Formula, Space group, Case, experiment, Theory, Remark, Result
Ni3SeO6, R3, -, -, DFT (r2SCAN), not the ground state, maximum site-projected spin moment 1.645 μB
rutile-type cobalt difluoride, -, -0.8% (001) biaxial strain, "unstrained CoF2 (rutile, P42/mnm): ordered moment 2.57 μB (powder, for Co, neutron diffraction)", DFT-PBEsol, -, maximum site-projected spin moment 2.523 μB; E(ε) − E(0) 0.685 meV atom⁻¹; average in-plane stress (σ_xx + σ_yy)/2 (tensile > 0) -1.225 GPa
LuVB2O6, R-3, -, -, DFT (r2SCAN), -, maximum site-projected spin moment 1.870 μB
Li5V8O16, P-1, -, -, PBE+U, -, maximum site-projected spin moment 1.850 μB